Simulation summary

[B3LYP] L12 UAl3: spin moment per U atom = 2.42 Bohr magnetons
[G0W0 and the Bethe-Salpeter equation, for the lowest exciton, which may be dark or indirect] Ba6SbB3S12 (P21/c), on the r2SCAN+rVV10 structure: calculated optical gap = 3.46 eV
[r2SCAN+rVV10] rhombohedral TlBiS2 (R-3m): volume per atom = 26.8 Å^3/atom; vs experiment: volume = 26.59 Å³/atom (295 K, diffraction)
[PBE+D3] B1 PbSe: shear modulus (isotropic average) = 29.6 GPa, effective isotropic Young modulus Y = 74.5 GPa, isotropic transverse contraction ratio = 0.260, single-crystal elastic constant C11 = 136 GPa, single-crystal elastic constant C12 = 9.8 GPa, single-crystal elastic constant C13 = 9.8 GPa; vs experiment: shear modulus = 25.3 GPa (300 K, ultrasonic pulse-echo), Young's modulus = 64.8 GPa, Poisson's ratio = 0.29 (300 K, ultrasonic pulse-echo), C11 = 123.7 GPa (300 K), C12 = 19 GPa (cubic)
[PBE0] orthorhombic NdGaO3 (remark: the highest polar mode's): νTO(Γ) = 595 cm⁻¹
[r2SCAN+D3] DyFeO3 (Pnma): volume per atom = 11.1 Å^3/atom; vs experiment: volume = 11.31 Å³/atom (293 K, diffraction)
[DFT (PBEsol)] LiBO2 (P21/c): volume per atom = 9.4 Å^3/atom; vs experiment: volume = 9.26 Å³/atom (diffraction)
[r2SCAN+rVV10] hexagonal LaOs2 (P6_3/mmc): spin moment per Os atom = 0.00 Bohr magnetons
[r2SCAN meta-GGA] HgF (I4/mmm): formation enthalpy = -1.36 eV per atom; vs experiment: formation enthalpy = -242.7 kJ/mol (tetragonal, 298 K)
[optB88-vdW] orthorhombic perovskite ScAlO3: shear modulus (isotropic average) = 122 GPa, effective isotropic Young modulus Y = 309 GPa, isotropic transverse contraction ratio = 0.261, single-crystal elastic constant C11 = 435 GPa, single-crystal elastic constant C12 = 151 GPa, single-crystal elastic constant C13 = 132 GPa; vs experiment: shear modulus = 140 GPa (perovskite, isotropic aggregate value)
[revPBE] orthorhombic LaGaO3: calculated E_gap = 3.19 eV; vs experiment: band gap = 4.4 eV (orthorhombic perovskite)
[B3LYP] monoclinic KCu3S2 (C2/m) (remark: it relaxed far from the starting structure): formation enthalpy = -0.64 eV per atom
[r2SCAN0] cubic SiB6 (Pm-3m): a = 4.112 angstrom; vs experiment: a = 4.13 Å (diffraction)
[rev-vdW-DF2] orthorhombic KGaSnSe4 (I222): formation enthalpy = -0.68 eV per atom
[BLYP] monoclinic CuMnO2 (C2/m): single-crystal elastic constant C33 = 299 GPa, single-crystal elastic constant C44 = 32.5 GPa, single-crystal elastic constant C66 = 35.1 GPa
[r2SCAN0] gadolinium orthoferrite (GdFeO3): compression modulus = 206 GPa; vs experiment: bulk modulus = 182.9 GPa (orthorhombic perovskite, single crystal, high-pressure single-crystal X-ray diffraction)
[MS2] B31 RhGe: formation enthalpy = -0.61 eV per atom; vs experiment: formation enthalpy = -113.8 kJ/mol (direct synthesis calorimetry)
[HSE06+D3] cubic Sr(NO3)2 (Pa-3): formation enthalpy = -1.15 eV per atom; vs experiment: formation enthalpy = -233.8 kcal/mol (298 K)
[rev-vdW-DF2] villiaumite (NaF): calculated E_gap = 6.23 eV; vs experiment: band gap = 11.5 eV
[r2SCAN, at 300 K with vibrations] bcc Fe (Im-3m): volume per atom = 11.9 Å^3/atom; vs experiment: volume = 11.73 Å³/atom (diffraction)
[B3LYP] jalpaite (Ag3CuS2): calculated Eg^dir = 1.37 eV; vs experiment: optical gap = 1.05 eV (jalpaite, I41/amd, optical reflectance)
[r2SCAN meta-GGA] monoclinic Ga4SnS7 (Pc): formation enthalpy = -0.78 eV per atom
[rev-vdW-DF2] monoclinic K3Ta2AsS11 (Cc): formation enthalpy = -0.90 eV per atom
[HSE06+D3] orthorhombic Ba2HgS5 (Pnma): formation enthalpy = -1.39 eV per atom